Task: estimate the MACE-MPA-0 (machine-learned potential) result for Rb2CuAuC4 (Pmmm) (at 1 GPa) (remark: without LO-TO splitting).
Answer: highest optical phonon frequency at Γ 2011 cm-1

Q: What does HSE06 give for Heusler GdPd₂In (+1% biaxial strain in the (001) plane)?
A: The calculated bandgap is 0.0 eV.

Task: estimate the MEAM (force field) result for ε-Fe.
Answer: cell volume per atom 12 A^3/atom
Experiment gives Fe (Im-3m) a volume of 11.70 Å³/atom (8 K, diffraction).

Q: What does PBEsol give for In₇AlAs₈ (F4̄3m)?
A: The cell volume per atom is 27 A^3/atom.

Q: What does HISS+SOC give for K2CaPbO4 (P2/m)?
A: The θ_D from the mean sound velocity is 404.3 K.

Q: What does HSE06 give for BaGaAlSe₄ (P4/nbm) (-0.75% biaxial strain in the (001) plane)?
A: The out-of-plane strain ε_⊥ for the (001) orientation is 0.271 %.

Task: estimate the HSE06 result for Pt₇Pd (Fm3̄m) (remark: doubtful: it includes the strain energy of another functional's geometry).
Answer: heat of formation 0.0 eV per atom

Task: estimate the r²SCAN result for Ti₂Si₃C₅ (Imm2).
Answer: calculated bandgap 1.1 eV

Q: What does PBEsol give for VPdS₂ (R3̄m)?
A: The c13 is 79.95 GPa, the c33 is 489.0 GPa, the c44 is 33.74 GPa, the free-carrier plasma energy averaged over all directions is 3.386 eV, the Drude plasma frequency for light polarized in the basal plane is 3.963 eV and the ħω_p,c is 1.727 eV.

Task: estimate the r²SCAN result for RbTaF₃ (Pm3̄m).
Answer: lowest optical phonon frequency at Γ (imaginary shown as negative) 75.79 cm-1

Task: estimate the LDA (VWN) result for Pb₃SnS₄ (Amm2) (+1.6% biaxial strain in the (001) plane).
Answer: calculated bandgap 0.9 eV

Q: What does r²SCAN give for Li₂YLuS₄ (I4̄m2)?
A: The calculated bandgap is 2.4 eV.